{"compound": "AgMg₂InSe₄ (010)", "space_group": "Pmn2₁", "method": "r2SCAN+rVV10", "γ_surf [J/m^2]": 0.52}
{"compound": "Ag₂CdSiSe₄", "space_group": "I4̄2m", "method": "r2SCAN+rVV10", "formation energy [eV per atom]": -0.41}
{"compound": "Ca₃BiAs", "space_group": "Pmmn", "method": "r2SCAN+rVV10", "volume [Å³ per atom]": 30.2}
{"compound": "K5CuSb2", "space_group": "R-3m", "system": "(10-11) surface", "method": "r²SCAN", "γ_surf [J/m^2]": 0.26}
{"compound": "ikunolite (Bi₄S₃)", "system": "(0001) facet", "method": "rev-vdW-DF2", "γ_surf [J/m^2]": 0.20}
{"compound": "MgPt₅ (131)", "space_group": "Cmmm", "method": "r²SCAN", "electron work function [eV]": 5.17}
{"compound": "antiperovskite Nd₃InN (100)", "method": "r²SCAN", "remark": "on the Nd2N side of (100), with the saddle 0.14 eV below the gas", "kinetic barrier to dissociative adsorption of NH₃ gas with the r2SCAN meta-GGA [eV]": 0.00}
{"compound": "Sc2Ni21B6", "space_group": "Fm-3m", "system": "(111) surface", "method": "RPBE", "RPBE adsorption energy of H [eV]": -0.56, "RPBE adsorption energy of O [eV]": -0.42, "ΔE_H* − ΔE_O* (RPBE) [eV]": -0.15}
{"compound": "inverse spinel MgGa₂O₄", "space_group": "Imma", "method": "r2SCANh", "calculated VBM–CBM gap [eV]": 4.43}
{"compound": "Ag2CdGeS4", "space_group": "Pmn21", "observed": "density = 4.8334 g/cm³ (orthorhombic, Pmn2_1, X-ray density)", "method": "r2SCAN+rVV10", "ρ [g/cm3]": 4.86, "signed distance to the hull of all other phases (positive above) [meV per atom]": -9, "cohesive energy (E_coh) [eV per atom]": 3.43}
{"compound": "Zr₁₈B", "space_group": "R3̄m", "method": "r²SCAN", "formation energy [eV per atom]": -0.02}
{"compound": "Ca3HgTi8F40", "space_group": "Cm", "system": "(111) surface", "method": "r²SCAN", "γ_surf [J/m^2]": 0.20}
{"compound": "YMnSi", "space_group": "P4/nmm", "method": "r2SCAN+rVV10", "ρ [g/cm3]": 4.98, "signed distance to the hull of all other phases (positive above) [meV per atom]": -15, "cohesive energy (E_coh) [eV per atom]": 4.89, "electronic density of states at the Fermi level N(EF) [per eV per atom]": 0.39}
{"compound": "MoAlGe", "space_group": "P3₂12", "method": "r²SCAN", "volume [Å³ per atom]": 14.9}
{"compound": "MgHf₃N₄", "space_group": "Pm3̄m", "method": "r²SCAN", "surface energy of the most stable facet and termination in the N-rich limit [J/m^2]": 1.53, "work function Φ for the most stable facet and termination at the N-rich limit [eV]": 2.19}
{"compound": "CaMg2Bi2", "space_group": "P-3m1", "observed": "density = 5.8 g/cm³ (Al2CaSi2 type, direct density measurement)", "method": "r²SCAN", "ρ [g/cm3]": 5.58, "signed distance to the hull of all other phases (positive above) [meV per atom]": -92, "cohesive energy (E_coh) [eV per atom]": 2.72}
{"compound": "KYP2O7", "space_group": "C2/c", "method": "r²SCAN", "calculated minimum direct band gap [eV]": 6.05}
{"compound": "Ni₆MnO₈", "space_group": "Cmmm", "observed": "Ni6MnO8 (Fm-3m): volume = 9.60 Å³/atom (diffraction)", "method": "r2SCAN+U", "volume [Å³ per atom]": 9.6}
{"compound": "Cu₁₄ZnIn (101)", "space_group": "P4/mmm", "method": "r²SCAN", "γ_surf [J/m^2]": 1.36}
{"compound": "ErGaF₆", "space_group": "Fm3̄m", "method": "r2SCAN+rVV10", "remark": "4f moments left out", "net spin moment [μB/atom]": 0.00}
{"compound": "Bi₁₁In₂₀WSe₄₈", "space_group": "P1", "method": "r2SCAN+rVV10", "volume [Å³ per atom]": 28.3}
{"compound": "scheelite ZrGeO₄", "method": "a search for hops corrected in HSE06 (with a learned potential, which alone relaxed some or all structures)", "copper interstitial migration energy along the most favorable pathway (HSE06) [eV]": 0.804}
{"compound": "SbSiTe₃", "space_group": "R3̄", "system": "start: r²SCAN", "observed": "band gap = 0.6 eV (powder, optical absorption edge)", "method": "G0W0@r2SCAN", "minimum direct G0W0 band gap (r2SCAN starting point) [eV]": 0.78, "smallest vertical gap minus band gap by single-shot GW on r2SCAN orbitals [eV]": 0.00}
{"compound": "CaY2Te4", "space_group": "P2/m", "method": "HSE06", "formation energy [eV per atom]": -1.72}